DFT results

[HSE06] Pb2NaRbAs2 in P3m1: calculated band gap = 0.51 eV
[HSE06+D3] ZrSe2 (zirconium diselenide) in R-3m, 2D slab, thickness 1 layer: calculated band gap = 1.20 eV; vs observed: ZrSe2 (P-3m1): band gap 1.1 eV (film, doped, 1 layer, 300 K, ARPES)